Simulation summary

When OsAl2 [Pnma] is calculated with r2SCAN, the volume is 13.9 A^3/atom.

When Cu3Ag3In2 [R-3m] (superlattice with a 2 + 2 repeat) is calculated with SG4, the volume is 15.8 A^3/atom.

When VSiO2 [R-3m] is calculated with RPA@r2SCAN, the formation energy per atom is -1.78 eV/atom.

We ran HSE06 on NiIn2 [I4/mcm] (remark: doubtful: it includes the strain energy of another functional's geometry) and found that its formation energy per atom is -0.20 eV/atom.

When TaPt2Ni [I4/mmm] is calculated with BEEF-vdW, the volume is 14.9 A^3/atom.

We ran SevenNet-0 (machine-learned potential) on SrCaPb [Pnma] and found that its volume is 36.8 A^3/atom. Experiment gives SrCaPb (Pnma) a volume of 35.84 Å³/atom (diffraction).

When Ba2FeRuO6 [Fm-3m] is calculated with PET-OMat-S (machine-learned potential), the G_Hill is 79.29 GPa, the Hill-averaged Young's modulus is 200.9 GPa, the elastic tensor component C11 is 225.1 GPa, the elastic tensor component C12 is 102.5 GPa, the elastic tensor component C44 is 94.20 GPa and the max. Γ phonon freq. (computed cell) is 673.9 cm-1.

We ran r2SCAN on LaScZr2P4 [P21/m] (superlattice with a 2 + 2 repeat) and found that its average distance from Sc to its 6 nearest neighbors is 2.741 angstrom and its average distance from La to its 6 nearest neighbors is 2.872 angstrom.

When ScTiGe [P4/nmm] is calculated with PET-OMat-S (machine-learned potential), the elastic tensor component C44 is 53.59 GPa, the Poisson's ratio (Voigt–Reuss–Hill average) is 0.262, the isotropic aggregate V_P is 5.800 km/s, the S-wave velocity of the polycrystalline material is 3.296 km/s and the θ_D from elastic constants is 411.3 K.

When HfZrTeSe [Pm] (1 + 1 superlattice) is calculated with r2SCAN, the average distance from Zr to its 8 nearest neighbors is 2.962 angstrom and the average distance from Hf to its 8 nearest neighbors is 2.936 angstrom.

When Pd2AlCu [Pmma] (2 + 2 superlattice) is calculated with PBEsol, the volume is 13.4 A^3/atom.

When Li4AgAuSb2 [P-4m2] (2 + 2 superlattice) is calculated with LAK (remark: doubtful: it includes the strain energy of another functional's geometry), the formation energy per atom is -0.44 eV/atom.

We ran PBEsol on ordered EuZnSi0.5Ge0.5 [P-6m2] (superlattice with a 1 + 1 repeat) and found that its volume is 21.0 A^3/atom.

When NbCuNi [Pma2] (superlattice with a 2 + 2 repeat) is calculated with PBEsol, the volume is 12.9 A^3/atom.

When ordered Zr0.5Ti0.5Te2 [P2/m] is calculated with rev-vdW-DF2, the formation energy per atom is -0.80 eV/atom.

When Ta2V2GeSi [P4mm] is calculated with SevenNet-0 (machine-learned potential), the G_Hill is 28.44 GPa, the Hill-averaged Young's modulus is 80.99 GPa, the elastic tensor component C11 is 172.7 GPa, the elastic tensor component C12 is 170.0 GPa, the elastic tensor component C13 is 166.2 GPa and the elastic tensor component C33 is 305.8 GPa.

We ran HSE06 on InSnBi [P3m1] (remark: doubtful: it includes the strain energy of another functional's geometry) and found that its formation energy per atom is 0.12 eV/atom.

When LaAlY2Ag4 [P4/mmm] (superlattice with a 1 + 1 repeat) is calculated with HSE06, the electronic density of states near the Fermi level (within about 0.4 eV) is 0.542 states/eV per atom.

When CsCl-type RhAl is calculated with PBEsol, the electronic density of states near the Fermi level (within about 0.4 eV) is 0.348 states/eV per atom.

When NiPtCu6 [I4mm] (superlattice with a 1 + 1 repeat) is calculated with LDA, the electronic density of states near the Fermi level (within about 0.4 eV) is 0.423 states/eV per atom.

When CdSiO3 [Pm-3m] is calculated with AFQMC, the cohesion energy is 4.873 eV/atom.

When NbWFe2Co8 [P-4m2] (superlattice with a 2 + 2 repeat) is calculated with r2SCAN (remark: doubtful: it includes the strain energy of another functional's geometry), the formation energy per atom is 0.05 eV/atom.

We ran HSE06 on TiNbC [P-3m1] (superlattice with a 2 + 2 repeat) and found that its electronic density of states near the Fermi level (within about 0.4 eV) is 0.552 states/eV per atom.

We ran LDA on ordered Zr0.5Ti0.5Al3 [P4/nmm] (superlattice with a 2 + 2 repeat) and found that its electronic density of states near the Fermi level (within about 0.4 eV) is 0.330 states/eV per atom, its G_Hill is 92.34 GPa, its Hill-averaged Young's modulus is 218.1 GPa, its Poisson's ratio (Voigt–Reuss–Hill average) is 0.181, its isotropic aggregate V_P is 7.723 km/s and its S-wave velocity of the polycrystalline material is 4.821 km/s.